Simulation summary

We ran r2SCAN+U on olivine-type CaFeSiO<sub>4</sub> and found that its average volume per atom is 12.5 Å3/atom. When O3-NaScO<sub>2</sub> is calculated with r2SCAN, the average volume per atom is 11.6 Å3/atom. Experiment gives NaScO2 (R-3m) a volume of 11.77 Å³/atom (diffraction). When Zr4Pt2C (space group Fd-3m) is calculated with r2SCAN, the average volume per atom is 17.8 Å3/atom. We ran r2SCAN on Cs<sub>2</sub>Bi<sub>2</sub>O<sub>5</sub> (space group Imma) and found that its average volume per atom is 19.0 Å3/atom. We ran LDA on NbPdSi (space group Pnma) and found that its average volume per atom is 14.5 Å3/atom. We ran r2SCAN on TiNb<sub>4</sub>Mo<sub>3</sub> (space group P4mm) and found that its average volume per atom is 16.8 Å3/atom. When HgCdTeS (space group R3m) is calculated with HSE06+D3, the average volume per atom is 28.9 Å3/atom. We ran r2SCAN on AuSbS (space group Pnma) and found that its average volume per atom is 26.4 Å3/atom. When bismuth tellurochloride (space group P6<sub>3</sub>mc) is calculated with HSE06+D3, the average volume per atom is 31.2 Å3/atom. When As<sub>2</sub>Te<sub>2</sub>S (space group R-3m) is calculated with r2SCAN, the average volume per atom is 26.7 Å3/atom. When La<sub>4</sub>Co<sub>3</sub>FeO<sub>12</sub> (space group P-1) is calculated with r2SCAN+U, the average volume per atom is 11.6 Å3/atom. When titanium nitride fluoride (space group Pmmn) is calculated with vdW-DF-cx, the average volume per atom is 11.8 Å3/atom. When Ta<sub>3</sub>Se<sub>4</sub> (space group P6<sub>3</sub>/m) is calculated with r2SCAN+rVV10, the average volume per atom is 21.4 Å3/atom. When Zr<sub>7</sub>VPd<sub>16</sub>Ga<sub>8</sub> (space group Fm-3m) (spin-paired calculation) is calculated with r2SCAN, the average volume per atom is 16.2 Å3/atom. We ran r2SCAN on MgScSe<sub>2</sub> (space group P4/mmm) (spin-paired calculation) and found that its average volume per atom is 20.6 Å3/atom. We ran r2SCAN on Fe5Ir3 (space group Cmmm) and found that its average volume per atom is 13.2 Å3/atom.